[revPBE] trigonal BiSe4V [P3m1]: mean density of states in a window of roughly ±0.2 eV centred on EF = 0.776 states/eV per atom, spin polarization ratio near the Fermi energy = 41.53 %, largest on-site spin moment = 1.294 Bohr magnetons
[GGA-PBEsol] triclinic copper metavanadate [P-1], (010) plane strained biaxially by +0.75% (remark: doubtful): mean in-plane stress (negative in compression) = 1.412 GPa
[GGA-PBE] trigonal CdS6Zn5 [P3m1], (0001) plane strained biaxially by +2%: electron effective mass = 0.16 m0
[r²SCAN] TaNbN2 [P-6m2] (remark: doubtful: it includes the strain energy of another functional's geometry): E_form = -1.4 eV/atom
[Stillinger-Weber (force field)] 4H-zinc sulfide: atomic volume = 20 Å^3/atom; vs measured: volume = 19.81 Å³/atom (4-layer polytype, diffraction)
[PBE+D3(BJ)] trigonal MoSSe3Ta [P3m1]: cell parameter a = 3.322 angstrom, c-axis lattice parameter = 12.49 angstrom, ρ = 7.591 g/cm³, mean NN distance = 2.518 angstrom, minimum first-shell distance around Ta = 2.457 angstrom, maximum first-shell bond length around tantalum = 2.588 angstrom
[HSE] cubic cesium fluoride [Fm-3m], keeping the TlF lattice: computed energy band gap = 6.9 eV; vs measured: unstrained CsF (rock salt, Fm-3m): band gap = 9.8 eV (mostly low-temperature values)
[vdW-DF-C09] Rb2Se3 [Cmc21], -0.75% uniaxial strain along [010]: atomic volume = 32 Å^3/atom; vs measured: unstrained Rb2Se3 (Cmc21): volume = 34.02 Å³/atom (diffraction)
[GGA-PBE] hexagonal Ba2CuS3 [P-6]: E_form = -1.1 eV/atom
[GGA-PBEsol] orthorhombic GaZn3 [Immm], (001) plane strained biaxially by +2%: mean density of states in a window of roughly ±0.2 eV centred on EF = 0.295 states/eV per atom, Fermi velocity averaged over the Fermi surface = 12.79 10⁵ m/s
[HSE06@PBE] monoclinic gallium(III) selenide: computed energy band gap = 1.8 eV; vs measured: band gap = 1.96 eV (β, 300 K, indirect, electroabsorption)
[GGA-PBE] rhombohedral CGePb2 [R3m]: E_form = 1.0 eV/atom